Computed values

compound, space group, system, theory, remark, volume [Å³ per atom], observed
GaAlN2 (gallium aluminum nitride), "P3m1, trigonal", +1% biaxial strain parallel to (0001), BLYP, -, 11.7, -
polar orthorhombic zirconia, -, -1.2% [001] uniaxial strain, PET-OMAD-S (machine-learned potential), -, 11.1, unstrained ZrO2 (Pca21): volume 11.28 Å³/atom (diffraction)
marcasite iron ditelluride, "Pnnm, orthorhombic", -, PET-OMat-S (machine-learned potential), -, 21.3, volume 21.44 Å³/atom (diffraction)
Ni3Sb (nickel antimonide), "Pm-3m, cubic", -, GGA-PBE, -, 13.0, Ni3Sb (Pmmn): volume 13.02 Å³/atom (diffraction)
Cr-Fe compound CrFe3, "P4/mmm, tetragonal", -, GGA-PBE, doubtful, 11.5, -
KLiTaNbO6, "R3, rhombohedral", -, GGA-PBE, -, 13.0, -
Al4B4N7P, Pmm2, -, r2SCAN+D3(BJ), -, 12.2, -
SnGeSi, "Cm, monoclinic", +1.6% biaxial strain parallel to (100), optB88-vdW, -, 27.4, -